Simulation summary

formula  symmetry  case  experimental value  theory  remark  result
manganese antimony telluride  P-1, No. 2  Cu(Mn) (site 2 of 2), 1-in-4 replacement  -  GAM  not the ground state; doubtful: it includes the strain energy of another functional's geometry  energy of substitution 1.4 eV
Sr2CaCu2  P4/mbm, No. 127  Y(Ca), 1-in-6 replacement  -  DFT-r2SCAN  -  near-Fermi-level density of states (DOS, window half-width ≈ 0.4 eV) 0.650 states/eV per atom
Nb6RhAu  Pm-3  -  -  BEEF-vdW  -  near-Fermi-level density of states (DOS, window half-width ≈ 0.4 eV) 1.044 states/eV per atom
SrLa2Cu6  -  (10-10) film, about 13 Å thick ({11-20} on the underlying hexagonal axes), with Ag for the outermost Cu  -  DFT-HSE06  -  calculated energy gap 0.0 eV
In5NP3As  R3m  (11-20) surface, 4.1 Å film  -  TM  -  calculated minimum direct band gap 1.744 eV
Sc4PS4  I4/m, No. 87  v(P)⁰, 36-atom supercell  -  DFT-PBEsol  -  near-Fermi-level density of states (DOS, window half-width ≈ 0.4 eV) 0.399 states/eV per atom
cinnabar-type mercuric oxide  -  -  a = 3.577, c = 8.681 Å (trigonal)  HSE06+D3  doubtful: two programs disagree under rev-vdW-DF2  lattice parameter a 3.671 Å; lattice constant c 8.857 Å
RhNiSi4  R-3m, No. 166  -  -  PET-OMat-S (machine-learned potential)  -  ΔE_f -0.4 eV atom⁻¹
(010)-oriented MgSnZn2O4 surface  Cm, No. 8  slab thickness = 6.7 Å  -  SG4  doubtful: it includes the strain energy of another functional's geometry  γ_surf 0.5 J/m²
SrCo2GeP  I4mm  (100) surface, 3.8 Å film  -  DFT-r2SCAN  -  workfunction 4.3 eV
(11-20)-oriented zinc germanium nitride surface  R3m, No. 160  slab thickness = 4.8 Å  -  PET-MAD-S 1.6 (machine-learned potential)  -  γ_surf 1.5 J/m²
LaNi4Si2  I4/mcm  (101) surface, 7.7 Å film  -  r2SCAN+rVV10  -  workfunction 3.6 eV
Mg2Cu  Fddd, No. 70  -  formation enthalpy = -28.65 kJ/mol (calorimetry)  DFT-PBEsol  -  ΔE_f -0.1 eV atom⁻¹
ordered Sn0.25Si0.25Ge0.5  P3m1, No. 156  Bi(Sn) (site 1 of 4), 1-in-12 replacement  -  DFT-HSE06  doubtful  net μ_spin per cell 0.500 μ_B; largest local magnetic moment (spin contribution) 0.021 μ_B
3R-YCuO2  -  Hf(Cu), 1-in-7 replacement  -  DFT-PBEsol  -  net μ_spin per cell 1 μ_B; largest local magnetic moment (spin contribution) 0.138 μ_B
TiSn4S2Se8  P3m1, No. 156  Se(S)⁰ (site 1 of 2), 60-atom supercell  -  r2SCAN+D3(BJ)  doubtful: the cells may differ in a second way, such as a distortion that only some of them made, so their differences needn't come from the stated change  maximum host-atom displacement 0.159 Å